DFT results

Calculations on ReW3S8 (Pmm2) with PBE+D3(BJ) yield a lattice constant a of 3.144 Å, a b-axis lattice constant of 12.11 Å and a lattice parameter c of 5.458 Å.

Calculations on Co (Fm-3m) with DFT-PBEsol yield a lattice constant a of 3.463 Å, a density of 9.423 g/cm3, a mean nearest-neighbor separation of 2.449 Å and an average distance d_avg from Co to the 12 nearest atoms of 2.449 Å. Experiment gives it a = 3.544 Å (β, fcc, 298 K) and a density of 8.8 g/cm³ (fcc, 298 K).

Calculations on B(Si) (site 2 of 2) in MoSiC2 (P3m1) (1 in 8) with DFT-r2SCAN yield a lattice constant a of 3.102 Å, a lattice parameter c of 10.87 Å, a mean distance between the dopant and its 4 nearest neighbours of 1.772 Å and a relative change in volume per atom of -1.890 %.

Calculations on Br substituting for S in MoSSe (R3m) (under -3% of biaxial strain in the (0001) plane (on the ordered crystal's own axes), 1 in 12) with PBE+D3(BJ) yield a lattice constant a of 3.120 Å, a lattice parameter c of 18.91 Å, a mean distance between the dopant and its 3 nearest neighbours of 2.567 Å and a relative change in volume per atom of 0.996 %.

Calculations on PbSO3 (P21/m) with DFT-r2SCAN yield a lattice constant a of 4.514 Å, a b-axis lattice constant of 5.345 Å and a lattice parameter c of 6.350 Å. Experimentally, it has a = 4.542, b = 5.333, c = 6.413 Å (single crystal, X-ray diffraction, on the paper's own axes).

With DFT-PBEsol, we obtain for N(O) in columbite TiO2 (1 in 16) a lattice constant a of 4.546 Å, a b-axis lattice constant of 5.513 Å, a lattice parameter c of 4.901 Å, a mean distance between the dopant and its 3 nearest neighbours of 2.001 Å and a relative change in volume per atom of 0.964 %.

With DFT-PBEsol, we obtain for tetragonal Ni2BaAs2 (I4/mmm) a lattice constant a of 4.077 Å, a lattice parameter c of 11.71 Å, a density of 6.901 g/cm3, a mean nearest-neighbor separation of 2.545 Å and a shortest interatomic distance of 2.333 Å. When it is measured, a = 4.144, c = 11.633 Å (powder XRD).

Calculations on body-centered tetragonal In with DFT-PBE (remark: doubtful: the cell's symmetry or starting geometry may have kept it from a lower structure) yield a lattice constant a of 3.451 Å, a lattice parameter c of 4.553 Å, a mean nearest-neighbor separation of 3.337 Å and a shortest interatomic distance of 3.337 Å. Experiment gives it a = 3.252, c = 4.946 Å (tetragonal, 299 K).

With DFT-PBE, we obtain for NaKCl2 (R-3m) a lattice constant a of 4.249 Å, a lattice parameter c of 21.07 Å, a density of 2.011 g/cm3, a mean nearest-neighbor separation of 2.966 Å and a shortest interatomic distance of 2.911 Å. Measurements on Na0.5K0.5Cl (alloy, Fm-3m) find a density of 2.0538 g/cm³ (X-ray density from lattice constant).

Calculations on Sn substituting for Bi in GdPtBi (F-43m) (1 in 8) with DFT-PBEsol yield a lattice constant a of 6.676 Å, a mean distance between the dopant and its 4 nearest neighbours of 2.826 Å and a relative change in volume per atom of -0.388 %.

With DFT-PBEsol, we obtain for I(Se) in a sheet of HfSe2 (under -0.8% of biaxial strain in its plane, 1 in 24) a lattice constant a of 3.678 Å, a thickness between the outermost atoms of 3.522 Å, a mean distance between the dopant and its 3 nearest neighbours of 2.980 Å and a relative change in area per atom of 0.000 %.

With DFT-PBEsol, we obtain for CdPbTe2 (R-3m) a lattice constant a of 4.394 Å and a lattice parameter c of 21.42 Å.